Simulation summary

compound	space group	case	measured	theory	remark	result
Zn₇Se₆Te	R3m, rhombohedral	-	-	PBEsol	-	E_f -0.61 eV atom⁻¹
C₇H₁₀N₂O₂	P-1, triclinic	at 4 GPa	-	r²SCAN+D3(BJ)	-	a 5.704 angstrom; lattice parameter b 5.802 angstrom; c-axis length 10.09 angstrom; ρ_calc 1.747 g/cm³; mean distance to the closest neighbouring atom 1.119 angstrom; minimum distance from C to its nearest neighbors 1.077 angstrom
Ga2Ti2O7	C2/m	-	-	r2SCAN	-	calculated band gap E_g 3.37 eV
Ti4AlC2Se	P-6m2	-	-	RPA@r²SCAN	-	E_f -0.93 eV atom⁻¹
Ga2Al3AsSb4	Cm	-1% uniaxial strain along [010]	-	mBJ	-	calculated minimum direct band gap 1.095 eV
Sr3MoO6	C2/m	at 20 GPa	-	GW (G₀W₀@r²SCAN)	-	absorption edge at α = 10 μm⁻¹ 4.609 eV; reflectivity R(λ = 589 nm) 13.24 %; n at 589 nm 2.144; imaginary refractive index (589 nm) 0.000; n at 193 nm 1.626; imaginary refractive index (193 nm) 1.288
cadmium(II) selenide	P6₃/mmc, hexagonal	started as C2/m	CdSe (hexagonal (α)): band gap 1.7 eV (direct)	HSE06+D3(BJ)	-	calculated band gap E_g 1.23 eV
SrPtS2O	Cmcm	-	-	PBEsol	-	volume 19.1 Å^3/atom
RuLaNa₂O₆	Fm-3m, cubic	-	-	BEEF-vdW	-	density of states N(E) averaged over approximately E_F ± 0.2 eV 0.467 states/eV per atom
Co3FeNi4	Cm	-	-	r2SCAN	-	density of states N(E) averaged over approximately E_F ± 0.2 eV 0.893 states/eV per atom; spin polarisation near the Fermi level -69.95 %; largest on-site spin moment 2.921 μ_B
Sn₃S₄Te₂	P3m1, trigonal	+1% biaxial strain in the (0001) plane	-	r²SCAN+D3(BJ)	-	strain perpendicular to the (0001) plane -1.109 %
alpha-PbO2-type stannic oxide	Pbcn, orthorhombic	-	SnO2 (P42/mnm): volume 11.92 Å³/atom (diffraction)	r2SCAN	-	volume 11.9 Å^3/atom
Zn₃SSeTe	Imm2, orthorhombic	-	-	HSE06@PBE	-	calculated minimum direct band gap 1.986 eV
Mg2Cd3S2Te3	R3m	-	-	PBEsol	-	volume 29.7 Å^3/atom
SrPbAsBr	R3m, rhombohedral	on the lattice of PbSrPBr	-	r²SCAN+rVV10	-	calculated band gap E_g 1.63 eV
Ti₃Y₅N₈	R-3m, rhombohedral	+1.6% uniaxial strain along [1-100]	-	AM05	-	calculated band gap E_g 0.00 eV
NiTe₂O₆F₂	P-3, trigonal	on the lattice of PtTe2O6F2	-	r²SCAN+rVV10	-	largest on-site spin moment 1.656 μ_B
Hg₂Sn₄S₃Te₃	Pm, monoclinic	-	-	PBEsol	-	volume 28.6 Å^3/atom
Ni₄Pt	I4/mmm, tetragonal	spins alternating (100) planes	-	PBEsol+SOC	doubtful: a label or description may not fit the structure that was computed	density of states N(E) averaged over approximately E_F ± 0.4 eV 1.827 states/eV per atom; largest on-site spin moment 0.533 μ_B; maximum on-site orbital magnetic moment (absolute value) 0.064 μ_B; total energy relative to the FM-initialised calculation 21.84 meV per Ni atom
Cs2Cu2HfTe4	C222	-	-	PBEsol	-	harmonic mean of the directional hole effective masses 0.886 m₀; median optical excitation energy 3.998 eV
IrCe₅LaSe₂	Amm2, orthorhombic	-	-	PBEsol	-	ρ_calc 9.256 g/cm³; mean distance to the closest neighbouring atom 2.933 angstrom; a 3.676 angstrom; lattice parameter b 14.17 angstrom; c-axis length 8.197 angstrom; mean first-shell distance at the Ce site 2.984 angstrom
MnPb₄Se₄Te	I-4, tetragonal	-	-	PBEsol	-	net spin moment 0.50 μB/atom
Fe₃CoN₄	Amm2, orthorhombic	-	-	MACE-MPA-0 (machine-learned potential)	-	ΔE vs. Pc order 4.992 meV/atom
CdPb₄S₅	I4/mmm, tetragonal	-	-	HSE06	-	calculated minimum direct band gap 1.357 eV; median optical excitation energy 3.806 eV